First-principles data

KTlCu₄Nb₂S₈ (#6) (-1% biaxial strain in the (100) plane) was studied in PBEsol, where its cell volume per atom equals 22.1 Å³/atom.

B2 AlRu was studied in vdW-DF3-opt2, where its cell volume per atom equals 13.4 Å³/atom. In the lab, it shows a volume of 13.39 Å³/atom (diffraction).

Within LDA, YZn₂Ga₂ (#139) is found to have a cell volume per atom of 16.9 Å³/atom.

Within r²SCAN, La₂NbAsO₈ (#119) (-1% biaxial strain in the (100) plane) is found to have a cell volume per atom of 15.6 Å³/atom.

Within HSEsol, BaCdPt₂In (#22) is found to have a cell volume per atom of 23.3 Å³/atom.

NaLiTeO4 (I-4) (+1.6% uniaxial strain along [110]) was studied in r²SCAN, where its cell volume per atom equals 16.1 Å³/atom.

Within r²SCAN, 2H-zinc selenide (+1% uniaxial strain along [11-20]) is found to have a cell volume per atom of 22.9 Å³/atom. Experimentally, unstrained ZnSe (P63mc) has a volume of 22.39 Å³/atom (diffraction).

iron diarsenide (FeAs₂) (#58) (at 8 GPa) was studied in PET-OMAD-S (machine-learned potential), where its cell volume per atom equals 14.0 Å³/atom. In the lab, FeAs2 (Pnnm) at ambient pressure shows a volume of 15.24 Å³/atom (diffraction).

Mg2SiO4 (Fd-3m) (-1.5% uniaxial strain along [111]) was studied in GAM, where its cell volume per atom equals 9.5 Å³/atom. As measured, unstrained Mg2SiO4 (Fd-3m) has a volume of 9.36 Å³/atom (diffraction).

Within r²SCAN, In₂TeMoO₈ (#65) is found to have a cell volume per atom of 12.3 Å³/atom.

Within LDA, Mg₂AsH (#166) is found to have a cell volume per atom of 15.0 Å³/atom.

SrCaNBr (R-3m) was studied in r²SCAN, where its cell volume per atom equals 22.4 Å³/atom.

Within r2SCAN+SOC, K₂Li₂SSe (#99) is found to have a cell volume per atom of 22.9 Å³/atom.

Within revTPSS, L10 VIr (#123) (-0.5% biaxial strain in the (100) plane) is found to have a cell volume per atom of 13.4 Å³/atom. In the lab, unstrained VIr (P4/mmm) shows a volume of 13.79 Å³/atom (diffraction).

germanium tetrafluoride (GeF₄) (#217) (at 6 GPa) was studied in r2SCAN+rVV10+SOC, where its cell volume per atom equals 12.0 Å³/atom. In experiments on GeF4 (I-43m) at ambient pressure, the volume is 16.50 Å³/atom (diffraction).

Within HISS, MoPt3 (P63/mmc) is found to have a cell volume per atom of 14.9 Å³/atom.